First-principles data

With HISS, we obtain for LiLu2RuO6 (space group P21/c) (-0.8% uniaxial strain along [010]) an atomic volume of 10.8 Å³/atom. With PBEsol, we obtain for Hf4InC2As (space group P-6m2) a room-temperature resistivity of 21.5 micro-ohm cm. With PET-MAD-S 1.6 (machine-learned potential), we obtain for Pb6SnTe7 (space group R-3m) an atomic volume of 34.8 Å³/atom. With PBEsol, we obtain for Co3MoRu3Ti (space group P-4m2) an elastic stiffness constant C33 of 381.3 GPa, an elastic stiffness constant C44 of 181.9 GPa, an isotropic Poisson ratio (VRH) of 0.291, a longitudinal acoustic velocity (polycrystalline average) of 6.637 km s⁻¹, an aggregate shear-wave velocity V_S of 3.605 km s⁻¹ and a Debye temperature from elastic constants of 516.2 K. Calculations on LaSSe (space group Cm) with PBEsol (remark: doubtful) yield an orientationally averaged effective hole mass (harmonic average) of 0.572 mₑ. Calculations on Al2Ni (space group I4/mcm) with HSE06 yield an atomic volume of 13.8 Å³/atom. Calculations on CGe4Sn (space group I-4m2) (at 2 GPa) with HSE06 yield a D(E) averaged from about 0.2 eV below to about 0.2 eV above E_F of 0.076 states/eV per atom. With r²SCAN, we obtain for Al3BaMg (space group I-4m2) a formation enthalpy of -0.23 eV/atom. With LDA, we obtain for ScTi2PdN (space group I4/mcm) a formation enthalpy of -1.31 eV/atom. Calculations on NiTi (space group P2_1/m) (-2% uniaxial strain along [100]) with LDA yield an atomic volume of 12.7 Å³/atom. Measurements on unstrained NiTi (P21/m) find a volume of 13.69 Å³/atom (diffraction). Calculations on AgAlPdZr (space group F-43m) with HSE06 (remark: doubtful: it includes the strain energy of another functional's geometry) yield a formation enthalpy of -0.59 eV/atom. With PET-OMat-S+D3(BJ) (machine-learned potential), we obtain for Ba3O4Pt (space group I4/mmm) (-0.5% biaxial strain in the (001) plane) (remark: without LO-TO splitting) a maximum zone-center phonon frequency (no LO-TO splitting) of 624 1/cm. With PET-MAD-S 1.6+D3(BJ) (machine-learned potential), we obtain for Ba6O8Ti (space group Fm-3m) a longitudinal acoustic velocity (polycrystalline average) of 5.084 km s⁻¹, an aggregate shear-wave velocity V_S of 2.790 km s⁻¹ and a Debye temperature from elastic constants of 341.6 K. Calculations on TlAu2Sb (space group R-3m) with PET-OMAD-S (machine-learned potential) yield an atomic volume of 23.3 Å³/atom. Calculations on pyrite-type iridium oxide with PBEsol yield a room-temperature resistivity of 18.1 micro-ohm cm. In experiments on IrO2 (P42/mnm), the resistivity is 50 μΩ cm (300 K). With PBEsol, we obtain for CoO2Pd delafossite (+1.6% biaxial strain in the (10-10) plane) an atomic volume of 10.3 Å³/atom. Calculations on Si3Ge2Sn (space group I-4m2) with PET-MAD-S 1.6 (machine-learned potential) yield a formation enthalpy of 0.06 eV/atom. With AM05, we obtain for CrO4W (space group Immm) a maximum local spin moment of 2.515 μB. Calculations on Al3AsSb2 (space group Imm2) with PBE0 yield a calculated band gap of 2.38 eV. With PBEsol, we obtain for Ba2Cu2O3 (space group C2/m) a G_H of 17.93 GPa, an E_Hill of 48.19 GPa, an isotropic Poisson ratio (VRH) of 0.344, a longitudinal acoustic velocity (polycrystalline average) of 3.806 km s⁻¹, an aggregate shear-wave velocity V_S of 1.855 km s⁻¹ and a Debye temperature from elastic constants of 226.8 K. With r²SCAN, we obtain for In2LaNi4Sc (space group P-6m2) a density of 7.594 g/cm3, an average nearest-neighbour interatomic distance of 2.621 Å, a unit-cell edge length a of 4.383 Å, a unit cell dimension c of 8.520 Å and a mean distance d_avg of the 14 nearest atoms from the Sc site of 2.934 Å. With CAM-B3LYP, we obtain for NaGaSi (space group P63/mmc) a calculated smallest direct gap of 3.022 eV. Calculations on Au3S3TaTe (space group R3m) with PET-MAD-S 1.6 (machine-learned potential) yield a lowest Γ-point phonon frequency excluding acoustic modes (imaginary reported as negative) of 27.30 1/cm. Calculations on wolframite-type zinc tungstate (-2% uniaxial strain along [010]) with r²SCAN+SOC yield an atomic volume of 10.9 Å³/atom. As measured, unstrained ZnWO4 (P2/c) has a volume of 11.03 Å³/atom (diffraction). With r²SCAN+SOC, we obtain for HfMoGe (space group Pnma) (+1% biaxial strain in the (010) plane) a D(E) averaged from about 0.4 eV below to about 0.4 eV above E_F of 0.422 states/eV per atom, an E(ε) − E(0) of 2.784 meV per atom and a mean in-plane stress (negative in compression) of 2.678 GPa. With HSE06, we obtain for AgAlCuIr (space group F-43m) a D(E) averaged from about 0.2 eV below to about 0.2 eV above E_F of 0.284 states/eV per atom and a mean Fermi speed of 9.252 10⁵ m/s. With r²SCAN, we obtain for InOSn3 (space group Pm-3m) (-1% biaxial strain in the (001) plane) a density of 7.099 g/cm3, an average nearest-neighbour interatomic distance of 2.618 Å, a minimum first-shell distance around Sn of 2.409 Å, a maximum distance from Sn to its first-shell neighbors of 2.453 Å and a relative change in the (001) interplanar spacing of 0.812 %. Calculations on Al3AsN2 (space group P3m1) with TPSS yield a calculated band gap of 0.00 eV. Calculations on hydrogen (space group I4/mmm) with MACE-MPA-0+D3(BJ) (machine-learned potential) yield a lowest Γ-point phonon frequency excluding acoustic modes (imaginary reported as negative) of 281.1 1/cm. Calculations on BrILa2S2 (space group Pmm2) with HSE06+D3 yield a density of 4.127 g/cm3, an average nearest-neighbour interatomic distance of 2.924 Å, a unit-cell edge length a of 4.477 Å, a cell length b of 5.481 Å and a mean distance d_avg of the 6 nearest atoms from the La site of 2.937 Å. With HSE06, we obtain for Cu3O4Sr (space group Cmmm) (remark: doubtful: it includes the strain energy of another functional's geometry) a formation enthalpy of -1.27 eV/atom. Calculations on Al5N2P2As (space group R3m) with PBEsol yield a D(E) averaged from about 0.2 eV below to about 0.2 eV above E_F of 0.077 states/eV per atom.